Calculated properties

crystal & symmetry & case & theory & remark & result & experiment \\
\hline
W$_2$Co$_3$Al$_3$ & P4mm, No. 99 & - & LDA & - & electronic DOS in a window of about ±0.2 eV centered on the Fermi energy 0.816 states/eV per atom & - \\
HgSn$_3$TeSe$_3$ & Amm2, No. 38 & - & r²SCAN & - & volume 27.8 Å³/atom & - \\
PdPt2NiGe2 & P3m1 & +3% uniaxial strain along [1-100] & OFR2 & - & calculated energy band gap 0.00 eV & - \\
MnRh5Cu2 & I4/mmm & - & HSE & - & electronic DOS in a window of about ±0.2 eV centered on the Fermi energy 0.653 states/eV per atom; near-E$_F$ spin polarization 26.76 %; highest spin moment of any atom 4.079 μB & - \\
Li2HgSiSe4 & Aem2 & - & PBEsol+D3(BJ) & doubtful: it includes the strain energy of another functional's geometry & enthalpy of formation -0.71 eV/atom & - \\
Sr2Pt6Si & C2/m & - & r²SCAN & - & minimum first-shell distance around Pt 2.440 Å; distance from Pt to its farthest first-shell neighbor 3.185 Å & - \\
BaBF5 & Pmn21 & +1% biaxial strain in the (001) plane & HSE & - & calculated minimum direct energy gap 9.793 eV & - \\
Ag$_3$CuBr$_8$ & R-3m, No. 166 & at 2 gigapascals & r²SCAN & - & a 9.304 Å; unit-cell parameter c 11.76 Å; mass density 5.802 g/cm³; average nearest-neighbor distance 2.566 Å; minimum first-shell distance around Br 2.494 Å; distance from Br to its farthest first-shell neighbor 2.699 Å & - \\
Ta$_5$Mo$_2$ & C2/m, No. 12 & - & MACE-MPA-0 (machine-learned potential) & - & G$_H$ 66.89 GPa; E$_{VRH}$ 183.7 GPa; Poisson's ratio from the Hill-averaged bulk and shear moduli 0.373; isotropic aggregate V$_P$ 4.705 km s⁻¹; aggregate shear-wave velocity V$_S$ 2.114 km s⁻¹; Θ$_D$ (elastic) 274.1 K & - \\
Mg2C & Fm-3m & +2% uniaxial strain along [111] & SCAN+rVV10 & - & volume 13.2 Å³/atom & - \\
CuGe$_2$As$_3$ & Cc, No. 9 & at 0.5 gigapascals & GGA-PBEsol & - & volume 21.8 Å³/atom & - \\
alpha-lead dioxide & Pbcn, No. 60 & uniaxial strain ε = -1.6% along [100] & GGA-PBEsol & - & volume 13.7 Å³/atom & unstrained PbO2 (Pbcn): volume 13.49 Å³/atom (diffraction) \\